First-principles data

formula & space group & system & method & remark & result & measured \\
\hline
Ni2AuSn & P4/mmm & +3.6% biaxial strain in the (001) plane & PBE & - & density of states within about 0.2 eV of the Fermi level 0.533 states/eV per atom; mean Fermi velocity 4.024 10⁵ m/s; energy relative to the unstrained cell 8.184 meV/atom; mean in-plane stress, positive in tension 2.425 GPa & - \\
La3Tl & Pm-3m, No. 221 & (001) in-plane biaxial strain of +2.4% & PBEsol & - & density of states within about 0.2 eV of the Fermi level 1.317 states/eV per atom; mean Fermi velocity 2.805 10⁵ m/s; energy relative to the unstrained cell 5.037 meV/atom; mean in-plane stress, positive in tension 1.246 GPa & - \\
MgZr & R-3m, No. 166 & - & r2SCAN & - & lowest optical phonon at the zone centre (negative if imaginary) 111.7 cm⁻¹ & - \\
3R-tungsten disulfide & - & (0001) in-plane biaxial strain of -1.5% & PBEsol+D3(BJ) & - & hole mass (harmonic mean over directions) 0.603 m_e; energy relative to the unstrained cell 7.766 meV/atom; mean in-plane stress, positive in tension -5.166 GPa & WS2 (single-layer 2H, P63/mmc): hole mass 0.45 m_e (monolayer, doped, 85 K, ARPES) \\
lanthanum aluminate & Imma, No. 74 & (001) in-plane biaxial strain of +3.6% & r²SCAN+D4 & doubtful & hole mass (harmonic mean over directions) 1.626 m_e & - \\
cubic CsO4Cl & - & - & SevenNet-l3i5 (machine-learned potential) & - & volume 22 Å³ per atom & volume 21.01 Å³/atom (diffraction) \\
VW3Si8 & Immm, No. 71 & - & SCAN & doubtful: the average over energy may be far from the value at the Fermi level itself, and can even change the other way & density of states within about 0.4 eV of the Fermi level 0.235 states/eV per atom & - \\
In2AlPAs2 & Imm2, No. 44 & - & PBEsol+D3(BJ) & - & electron effective mass 0.06 electron masses & - \\
InGaO3 & R3c, No. 161 & (11-20) in-plane biaxial strain of +3% & HSE06@PBE & - & computed band gap 2.6 eV & unstrained InGaO3 (β-Ga2O3 type, C2/m): band gap 3.3 eV (approximate) \\
zinc metasilicate & C2/m, No. 12 & uniaxial strain ∥ [010]: +1% & PBE & - & volume 10 Å³ per atom & unstrained ZnSiO3 (C2/c): volume 11.05 Å³/atom (diffraction) \\
Ge2CO6 & C2, No. 5 & - & r2SCAN & without LO-TO splitting & highest zone-center phonon 1071 cm⁻¹ & - \\
SrSnN2 & P4/nmm, No. 129 & external pressure of 20 GPa & HSE06@PBE & - & computed band gap 2.0 eV & - \\
Cd2MgS2Se & P3m1, No. 156 & - & PBE & - & volume 26 Å³ per atom & - \\
titanium dioxide & Pbcn, No. 60 & using the GeO2 cell parameters & HSEsol & - & computed band gap 4.2 eV & TiO2 (Pbcn): band gap 3.18 eV (powder, nanostructure, valence-loss EELS and UV-VIS diffuse reflectance) \\
BaMg2P2 & P-3m1, No. 164 & - & HSE06@PBE & - & computed band gap 1.8 eV & - \\
LiOH & P4/nmm & - & PBE+D3 & - & formation energy -1.6 eV per atom & formation enthalpy -487.4 kJ/mol (powder, 298.15 K, solution calorimetry in water) \\